At the LDA level, GaP [F4̄3m] (fixed InP cell) (remark: without LO-TO splitting) shows a highest-frequency Γ mode without LO–TO splitting of 269 cm^-1. In experiments on unstrained GaP (zinc blende, F-43m), the highest zone-centre phonon is 367 cm⁻¹ (Raman spectroscopy).

According to PBEsol, anatase-type SnO2 [I41/amd] (-3% uniaxial strain along [110], other dimensions held) (remark: without LO-TO splitting) has a highest-frequency Γ mode without LO–TO splitting of 774 cm^-1. In the lab, unstrained SnO2 (rutile, P42/mnm) shows a highest zone-centre phonon of 776 cm⁻¹ (B2g Raman).

According to PET-OMat-S (machine-learned potential), 3R-CaSi₂ ((0001) plane strained biaxially by +2.4%) (remark: without LO-TO splitting) has a highest-frequency Γ mode without LO–TO splitting of 376 cm^-1. In experiments on unstrained CaSi2 (layered Zintl phase, R-3m), the highest zone-centre phonon is 415 cm⁻¹ (powder, Raman spectroscopy).

At the PBE level, PbLi₂NAs [P4/mmm] ((001) plane strained biaxially by -1%) (remark: without LO-TO splitting) shows a highest-frequency Γ mode without LO–TO splitting of 540 cm^-1.